TaCuGeSi (space group No. 129) / optB88-vdW / V/N 15.0 A^3/atom
ScZrP$_2$ (space group No. 123) / SevenNet-0 (machine-learned potential) / lowest optical phonon frequency at Γ (imaginary shown as negative) 102.5 cm⁻¹
Mo$_2$SiC (space group No. 44) / DFT (r2SCAN) (remark: without LO-TO splitting) / maximum zone-center phonon frequency (no LO-TO splitting) 545 cm⁻¹
HoCo3B2 (space group P6/mmm), +3% uniaxial strain along [11-20] / PBEsol+SOC (remark: doubtful: the cells may be in different spin or electronic states, so their differences needn't come from the stated change) / net magnetization 0.67 μ_B/atom; vs lab value: unstrained HoCo3B2 (P6/mmm): saturation moment per atom = 1.627 μB (magnetization at 4.2 K up to 7 T)
ZrTa$_2$MoB$_4$ (space group No. 25) / WC / theoretical energy band gap 0.00 eV
LaScAs (space group No. 129) / WC / ΔH$_f$ -1.06 eV per atom
Mg$_5$VO$_6$ (space group No. 12) / DFT (LDA) / ΔH$_f$ -3.01 eV per atom
orthorhombic CrB / MS-B86bl / average DOS within approximately ±0.2 eV of the Fermi level 0.605 states/eV per atom / average v$_F$ 3.577 10⁵ m/s
Mg3Pb4S7 (space group R-3m), +1.5% uniaxial strain along [0001] / PET-MAD-S 1.6 (machine-learned potential) / V/N 22.8 A^3/atom
CrB-type NbB / AM05 / average DOS within approximately ±0.2 eV of the Fermi level 0.235 states/eV per atom / average v$_F$ 6.048 10⁵ m/s
Li$_2$PbGeS$_4$ (space group No. 121) / HLE16 / theoretical lowest direct band-gap energy E$_{dir}$ 3.066 eV
BiSI (space group P21/m) / HSE06+D3 / average I-site bond length (3 nearest neighbors) 3.269 Å
Sr2SeF2 (space group I4/mmm) / HLE17 / effective mass of electrons 0.73 m_e
CaPr$_2$S$_3$ (space group No. 164) / DFT-PBEsol / V/N 22.5 A^3/atom
AlP (space group No. 136) / r2SCAN+D3(BJ) / ε(0) 9.3; vs lab value: AlP (zincblende, F-43m): static permittivity = 9.8
Al4GaNPAs3 (space group Cm) / hybrid DFT (HSE06) / V/N 19.5 A^3/atom
Rb$_2$Cd$_2$SSe$_2$ (space group No. 12) / mBEEF / V/N 32.3 A^3/atom
GaAl2N2Sb (space group I-4m2) / MS1 / average DOS within approximately ±0.2 eV of the Fermi level 0.418 states/eV per atom
Zr$_2$ZnGa$_3$ (space group No. 166) / DFT (LDA) / average DOS within approximately ±0.2 eV of the Fermi level 0.527 states/eV per atom
ScGa$_2$AlN$_4$ (space group No. 82) / DFT-PBEsol / density 4.694 g cm⁻³ / average nearest-neighbour interatomic distance 1.940 Å / unit cell dimension a 4.553 Å / lattice parameter c 9.127 Å / average Ga-site bond length (4 nearest neighbors) 1.964 Å
Al6TeO12 (space group R-3) / hybrid DFT (HSE06) / B$_0$ 237 GPa
GaB$_3$N$_3$As (space group No. 160), on the lattice of AlB3N3As / HISS+SOC / average DOS within approximately ±0.2 eV of the Fermi level 0.039 states/eV per atom
LiAgPb$_2$Cl$_6$ (space group No. 146) / hybrid DFT (HSE06) / theoretical lowest direct band-gap energy E$_{dir}$ 4.725 eV
SrZrP$_2$O$_8$ (space group No. 12) / HSE06+BSE / E$_b$^exc of the direct-exciton ground state 1.197 eV / E$_{opt}$ (first bright exciton) 4.884 eV / BSE refractive index at 589 nm 1.812